Computed values

formula, symmetry, method, remark, result, lab value
SrMgPdSi₂, I-4m2, r²SCAN, "metallic, and in good metals electrons carry most of the heat", electron thermal conductivity ke at 300 K (WF law) 45 W/m·K; Pugh ratio (K/G) 1.58; longitudinal sound velocity 5.66 km/s; speed of sound (transverse waves) 3.32 km/s; average speed of sound 3.68 km/s; Debye temperature 405 K; κ_min 0.94 W/m·K, -
LaMgPdAg, R3m, r²SCAN, "metallic, and in good metals electrons carry most of the heat", electron thermal conductivity ke at 300 K (WF law) 33 W/m·K; Pugh ratio (K/G) 2.63; longitudinal sound velocity 3.76 km/s; speed of sound (transverse waves) 1.89 km/s; average speed of sound 2.12 km/s; Debye temperature 222 K; κ_min 0.52 W/m·K, -
Y2CuAu, Amm2, r²SCAN, "metallic, and in good metals electrons carry most of the heat", electron thermal conductivity ke at 300 K (WF law) 21 W/m·K; Pugh ratio (K/G) 5.31; longitudinal sound velocity 3.54 km/s; speed of sound (transverse waves) 1.37 km/s; average speed of sound 1.56 km/s; Debye temperature 164 K; κ_min 0.44 W/m·K, -
Nb₃W₄Mo, P4/mmm, r²SCAN, "metallic, and in good metals electrons carry most of the heat", electron thermal conductivity ke at 300 K (WF law) 160 W/m·K; Pugh ratio (K/G) 2.59; longitudinal sound velocity 5.29 km/s; speed of sound (transverse waves) 2.67 km/s; average speed of sound 3.00 km/s; Debye temperature 350 K; κ_min 0.91 W/m·K, -
Fe2P-type Ni₂P, -, r²SCAN, "metallic, and in good metals electrons carry most of the heat", electron thermal conductivity ke at 300 K (WF law) 18 W/m·K; Pugh ratio (K/G) 4.92; longitudinal sound velocity 5.94 km/s; speed of sound (transverse waves) 2.37 km/s; average speed of sound 2.69 km/s; Debye temperature 361 K; κ_min 1.2 W/m·K, -
MnFeCo₂, P4/mmm, r²SCAN, "metallic, and in good metals electrons carry most of the heat", Wiedemann–Franz estimate of the electron thermal conductivity in PBEsol at 300 K 99 W/m·K; Pugh ratio (K/G) 1.64; longitudinal sound velocity 6.70 km/s; speed of sound (transverse waves) 3.88 km/s; average speed of sound 4.31 km/s; Debye temperature 569 K; κ_min 1.6 W/m·K, -
LaTe₃, Cmcm, r2SCAN+rVV10, "metallic, and in good metals electrons carry most of the heat", "electronic contribution to the thermal conductivity (WF law, PBEsol with SOC, 300 K) 26 W/m·K; Pugh ratio (K/G) 1.78; longitudinal sound velocity 3.32 km/s; speed of sound (transverse waves) 1.88 km/s; average speed of sound 2.09 km/s; Debye temperature 196 K; κ_min 0.39 W/m·K", "Debye temperature = 180 K (from the low-temperature heat capacity, on a single crystal)"
ZrTiTe4, P2/m, r2SCAN+rVV10, "metallic, and in good metals electrons carry most of the heat", electronic thermal conductivity at 300 K from the Wiedemann–Franz law (r2SCAN) 4.8 W/m·K; Pugh ratio (K/G) 1.44; longitudinal sound velocity 3.00 km/s; speed of sound (transverse waves) 1.80 km/s; average speed of sound 1.99 km/s; Debye temperature 193 K; κ_min 0.39 W/m·K, -
HgSb₂, P-3m1, r2SCAN+rVV10, "metallic, and in good metals electrons carry most of the heat", electronic thermal conductivity at 300 K from the Wiedemann–Franz law (r2SCAN) 21 W/m·K; Pugh ratio (K/G) 1.93; longitudinal sound velocity 2.54 km/s; speed of sound (transverse waves) 1.41 km/s; average speed of sound 1.57 km/s; Debye temperature 153 K; κ_min 0.32 W/m·K, -
LiPtIn₂, Fm-3m, r²SCAN, "metallic, and in good metals electrons carry most of the heat", electron thermal conductivity ke at 300 K (WF law) 81 W/m·K; Pugh ratio (K/G) 3.00; longitudinal sound velocity 3.77 km/s; speed of sound (transverse waves) 1.81 km/s; average speed of sound 2.03 km/s; Debye temperature 233 K; κ_min 0.61 W/m·K, -
W₂MnB₂, P4/mbm, r²SCAN, "metallic, and in good metals electrons carry most of the heat", Wiedemann–Franz estimate of the electron thermal conductivity in PBEsol at 300 K 28 W/m·K; Pugh ratio (K/G) 1.51; longitudinal sound velocity 6.52 km/s; speed of sound (transverse waves) 3.87 km/s; average speed of sound 4.28 km/s; Debye temperature 580 K; κ_min 1.6 W/m·K, -
RuRh3Al4, Pmmm, r²SCAN, "metallic, and in good metals electrons carry most of the heat", electron thermal conductivity ke at 300 K (WF law) 250 W/m·K; Pugh ratio (K/G) 1.69; longitudinal sound velocity 6.90 km/s; speed of sound (transverse waves) 3.97 km/s; average speed of sound 4.41 km/s; Debye temperature 556 K; κ_min 1.5 W/m·K, -
B2 ScAl, -, r²SCAN, "metallic, and in good metals electrons carry most of the heat", electron thermal conductivity ke at 300 K (WF law) 50 W/m·K; Pugh ratio (K/G) 1.74; longitudinal sound velocity 6.81 km/s; speed of sound (transverse waves) 3.88 km/s; average speed of sound 4.32 km/s; Debye temperature 481 K; κ_min 1.1 W/m·K, -
ScTe4, P4/mcc, r2SCAN+rVV10, "metallic, and in good metals electrons carry most of the heat", electronic thermal conductivity at 300 K from the Wiedemann–Franz law (r2SCAN) 8.7 W/m·K; Pugh ratio (K/G) 1.43; longitudinal sound velocity 3.13 km/s; speed of sound (transverse waves) 1.88 km/s; average speed of sound 2.08 km/s; Debye temperature 197 K; κ_min 0.39 W/m·K, -
In₃Se₄, R-3m, r2SCAN+rVV10, "metallic, and in good metals electrons carry most of the heat", electronic thermal conductivity at 300 K from the Wiedemann–Franz law (r2SCAN) 7.4 W/m·K; Pugh ratio (K/G) 2.04; longitudinal sound velocity 3.29 km/s; speed of sound (transverse waves) 1.79 km/s; average speed of sound 2.00 km/s; Debye temperature 203 K; κ_min 0.44 W/m·K, -
Ca2Cu3AlGe4, P-4m2, r²SCAN, "metallic, and in good metals electrons carry most of the heat", electron thermal conductivity ke at 300 K (WF law) 56 W/m·K; Pugh ratio (K/G) 1.82; longitudinal sound velocity 5.17 km/s; speed of sound (transverse waves) 2.91 km/s; average speed of sound 3.24 km/s; Debye temperature 370 K; κ_min 0.90 W/m·K, -
TiNbGa₆, P4/mmm, r²SCAN, "metallic, and in good metals electrons carry most of the heat", electron thermal conductivity ke at 300 K (WF law) 45 W/m·K; Pugh ratio (K/G) 1.32; longitudinal sound velocity 5.80 km/s; speed of sound (transverse waves) 3.56 km/s; average speed of sound 3.93 km/s; Debye temperature 469 K; κ_min 1.2 W/m·K, -
Ti₃ZnAl₂, Cmmm, r²SCAN, "metallic, and in good metals electrons carry most of the heat", electron thermal conductivity ke at 300 K (WF law) 29 W/m·K; Pugh ratio (K/G) 1.49; longitudinal sound velocity 6.88 km/s; speed of sound (transverse waves) 4.09 km/s; average speed of sound 4.53 km/s; Debye temperature 536 K; κ_min 1.3 W/m·K, -
Sc2NS, R-3m, r²SCAN, "metallic, and in good metals electrons carry most of the heat", electron thermal conductivity ke at 300 K (WF law) 28 W/m·K; Pugh ratio (K/G) 1.39; longitudinal sound velocity 8.54 km/s; speed of sound (transverse waves) 5.17 km/s; average speed of sound 5.72 km/s; Debye temperature 701 K; κ_min 1.8 W/m·K, -
NiIrSn₄, P4/mmm, r²SCAN, "metallic, and in good metals electrons carry most of the heat", electron thermal conductivity ke at 300 K (WF law) 60 W/m·K; Pugh ratio (K/G) 2.56; longitudinal sound velocity 4.17 km/s; speed of sound (transverse waves) 2.11 km/s; average speed of sound 2.37 km/s; Debye temperature 257 K; κ_min 0.62 W/m·K, -
Ta₂PtAl₃, R-3m, r²SCAN, "metallic, and in good metals electrons carry most of the heat", electron thermal conductivity ke at 300 K (WF law) 40 W/m·K; Pugh ratio (K/G) 1.53; longitudinal sound velocity 5.63 km/s; speed of sound (transverse waves) 3.33 km/s; average speed of sound 3.69 km/s; Debye temperature 441 K; κ_min 1.1 W/m·K, -
CaCu₂Zn₂, I4/mmm, r²SCAN, "metallic, and in good metals electrons carry most of the heat", electron thermal conductivity ke at 300 K (WF law) 69 W/m·K; Pugh ratio (K/G) 3.40; longitudinal sound velocity 4.23 km/s; speed of sound (transverse waves) 1.95 km/s; average speed of sound 2.19 km/s; Debye temperature 253 K; κ_min 0.68 W/m·K, -
cubic Zr₂C, -, r²SCAN, "metallic, and in good metals electrons carry most of the heat", electron thermal conductivity ke at 300 K (WF law) 35 W/m·K; Pugh ratio (K/G) 1.84; longitudinal sound velocity 6.10 km/s; speed of sound (transverse waves) 3.42 km/s; average speed of sound 3.81 km/s; Debye temperature 437 K; κ_min 1.1 W/m·K, -
Y₂IrZn, P2₁/m, r²SCAN, "metallic, and in good metals electrons carry most of the heat", electron thermal conductivity ke at 300 K (WF law) 15 W/m·K; Pugh ratio (K/G) 3.56; longitudinal sound velocity 3.81 km/s; speed of sound (transverse waves) 1.72 km/s; average speed of sound 1.94 km/s; Debye temperature 206 K; κ_min 0.51 W/m·K, -
WPd₃Cu₂, P4/mmm, r²SCAN, "metallic, and in good metals electrons carry most of the heat", electron thermal conductivity ke at 300 K (WF law) 49 W/m·K; Pugh ratio (K/G) 2.56; longitudinal sound velocity 4.92 km/s; speed of sound (transverse waves) 2.49 km/s; average speed of sound 2.79 km/s; Debye temperature 346 K; κ_min 0.96 W/m·K, -
YRu4Sn6, I-42m, r²SCAN, "metallic, and in good metals electrons carry most of the heat", electron thermal conductivity ke at 300 K (WF law) 2.7 W/m·K; Pugh ratio (K/G) 2.10; longitudinal sound velocity 4.97 km/s; speed of sound (transverse waves) 2.68 km/s; average speed of sound 3.00 km/s; Debye temperature 323 K; κ_min 0.76 W/m·K, -
Ba2NiSi3, P-62m, r²SCAN, "metallic, and in good metals electrons carry most of the heat", electron thermal conductivity ke at 300 K (WF law) 14 W/m·K; Pugh ratio (K/G) 1.67; longitudinal sound velocity 4.50 km/s; speed of sound (transverse waves) 2.60 km/s; average speed of sound 2.88 km/s; Debye temperature 296 K; κ_min 0.64 W/m·K, -
WGe₂, I4/mmm, r²SCAN, "metallic, and in good metals electrons carry most of the heat", electron thermal conductivity ke at 300 K (WF law) 27 W/m·K; Pugh ratio (K/G) 1.23; longitudinal sound velocity 5.75 km/s; speed of sound (transverse waves) 3.59 km/s; average speed of sound 3.96 km/s; Debye temperature 477 K; κ_min 1.2 W/m·K, -
Ti₆C₃N₂, C2/m, r²SCAN, "metallic, and in good metals electrons carry most of the heat", electron thermal conductivity ke at 300 K (WF law) 37 W/m·K; Pugh ratio (K/G) 1.34; longitudinal sound velocity 9.62 km/s; speed of sound (transverse waves) 5.89 km/s; average speed of sound 6.50 km/s; Debye temperature 877 K; κ_min 2.4 W/m·K, -
Nb₃Ga₂, P4/mbm, r²SCAN, "metallic, and in good metals electrons carry most of the heat", electron thermal conductivity ke at 300 K (WF law) 39 W/m·K; Pugh ratio (K/G) 1.68; longitudinal sound velocity 6.22 km/s; speed of sound (transverse waves) 3.59 km/s; average speed of sound 3.98 km/s; Debye temperature 463 K; κ_min 1.1 W/m·K, -
SrPdAg₄, P-6m2, r²SCAN, "metallic, and in good metals electrons carry most of the heat", electron thermal conductivity ke at 300 K (WF law) 110 W/m·K; Pugh ratio (K/G) 2.57; longitudinal sound velocity 3.83 km/s; speed of sound (transverse waves) 1.94 km/s; average speed of sound 2.17 km/s; Debye temperature 235 K; κ_min 0.57 W/m·K, -
NdB2C2, P4/mbm, r²SCAN, "metallic, and in good metals electrons carry most of the heat", electron thermal conductivity ke at 300 K (WF law) 46 W/m·K; Pugh ratio (K/G) 1.38; longitudinal sound velocity 7.84 km/s; speed of sound (transverse waves) 4.76 km/s; average speed of sound 5.26 km/s; Debye temperature 702 K; κ_min 1.9 W/m·K, -